DFT results

1. hafnium metal (Hf) (space group Fm-3m): PBEsol average DOS within approximately ±0.2 eV of the Fermi level 1.425 states/eV per atom, average electron speed at the Fermi level 4.784 10⁵ m/s, Voigt–Reuss–Hill shear modulus 47.50 GPa, isotropic Young's modulus in the Voigt–Reuss–Hill (VRH) scheme 124.5 GPa, elastic modulus C11 148.0 GPa, elastic modulus C12 90.32 GPa; vs measured: Hf (P63/mmc): shear modulus = 56 GPa (293 K); Hf (hcp, P63/mmc): Young's modulus = 138 GPa
2. CsCl-type RhIn (space group Pm-3m): SevenNet-0 (machine-learned potential) bulk elastic modulus 158 GPa
3. Ti₃Mo₃Ge₅ (space group Cm): PBE average DOS within approximately ±0.4 eV of the Fermi level 0.816 states/eV per atom
4. rock-salt niobium mononitride: LDA volume 10.3 Å³/atom; vs measured: volume = 10.57 Å³/atom (diffraction)
5. PbHgZnTe₃ (space group P3m1): PBE harmonic average of the effective mass of holes over crystal directions 0.246 m_0
6. GaAlAsP (space group Pm), -1.5% uniaxial deformation along [010]: PBE calculated bandgap energy 1.10 eV
7. HgZnS2 (space group Cm), -1.5% biaxial strain in the (010) plane: PBE0@PBE calculated bandgap energy 2.24 eV
8. LiBiTiSnO6 (space group R3), +2.25% uniaxial strain along [11-20], other dimensions held: r2SCAN average nearest-neighbor distance 2.006 Å, minimum first-shell coordination distance d_min of Li 2.113 Å, distance from Li to its farthest first-shell neighbor 2.607 Å
9. Zr₃GeO₈ (space group Pmmm), +3% uniaxial deformation along [010]: PBE harmonic average of the effective mass of holes over crystal directions 2.257 m_0, strain energy Es 10.10 meV/atom, axial stress under uniaxial loading (tensile positive) 8.852 GPa
10. RuCuAl₄ (space group I422), ε = +1% along [110], all other strain components zero: PW91 average DOS within approximately ±0.2 eV of the Fermi level 0.515 states/eV per atom
11. Cu₂CrF₆ (space group P4₂/mnm): r2SCAN total magnetic moment per atom 0.37 μB/atom
12. 1T-hafnium disulphide (space group P-3m1): GW (G0W0 from PBE) calculated bandgap energy 1.68 eV; vs measured: band gap = 1.96 eV (indirect)